Calculated properties

With r²SCAN+rVV10, we obtain for Cs2I6SbTl (space group C2/m) a calculated band gap of 1.18 eV.
With DFT (r2SCAN), we obtain for Al(IO3)3 (space group P63) a calculated band gap of 3.99 eV.
With DFT (r2SCAN), we obtain for C4N3Na (space group P-1) a calculated band gap of 3.98 eV.
Calculations on Ba4Na2O6 (space group R3m) with DFT (r2SCAN) yield a calculated band gap of 2.75 eV.
With DD-r²SCANH with spin-orbit coupling, we obtain for Ag2LuS4Y (space group Imm2) a calculated band gap of 2.18 eV.
Calculations on NbVO5 (space group P4) with G0W0 with spin-orbit coupling yield a calculated band gap of 3.54 eV.
Calculations on GaMg2NbO6 (space group R3) with DFT (r2SCAN) yield a calculated band gap of 3.96 eV.
With hybrid DFT (HSE06), we obtain for Ba2OTe (space group P4/nmm) a calculated band gap of 2.65 eV. In the lab, it shows a band gap of 2.93 eV (single crystal, optical absorption edge).
Calculations on Hg3I2In2Se5 (space group P1) with DD-RSH-CAM with spin-orbit coupling yield a calculated band gap of 1.65 eV.
With hybrid DFT (HSE06), we obtain for BiIO6Th (space group Pbca) a calculated band gap of 3.65 eV.
With DFT (r2SCAN), we obtain for Ag4HgPt4 (space group I4/mmm) a calculated band gap of 0.00 eV.
With DFT-PBEsol, we obtain for In5Sn2Sr (space group I4/mmm) a calculated band gap of 0.00 eV.
With DD-r²SCANH with spin-orbit coupling, we obtain for LiN2YZn (space group P3m1) a calculated band gap of 3.22 eV.
Calculations on AcCrS3 (space group R-3c) with hybrid DFT (HSE06) yield a calculated band gap of 1.47 eV.
Calculations on CaZn2 (space group Imma) with r²SCAN+rVV10 yield a calculated band gap of 0.00 eV.
With hybrid DFT (HSE06), we obtain for F7PbRb3 (space group Cm) a calculated band gap of 5.01 eV.